Task: estimate the r2SCAN meta-GGA result for IrPS (space group Pca2_1).
Answer: cell volume per atom 15.2 Å3/atom

Q: What does r2SCAN meta-GGA give for InGa2N3 (space group Cmc2_1)?
A: The cell volume per atom is 12.7 Å3/atom.

Task: estimate the r2SCAN meta-GGA result for AuBe2 (space group Fd-3m).
Answer: cell volume per atom 10.9 Å3/atom

Task: estimate the r2SCAN meta-GGA result for HgZn2S3 (space group Fdd2).
Answer: cell volume per atom 21.5 Å3/atom

Task: estimate the r2SCAN meta-GGA result for MgTe (space group Fm-3m).
Answer: cell volume per atom 26.3 Å3/atom
Experiment gives MgTe (P63mc) a volume of 32.42 Å³/atom (diffraction).

Task: estimate the HSE06+D3 result for CsBr2Cl (space group P6_3/mmc).
Answer: cell volume per atom 32.1 Å3/atom

Task: estimate the HSE06 hybrid DFT result for ScGaO3 (space group P6_3/mmc).
Answer: cell volume per atom 11.0 Å3/atom

Q: What does HSE06+D3 give for Ag2CdGeTe4 (space group I-4)?
A: The cell volume per atom is 30.6 Å3/atom.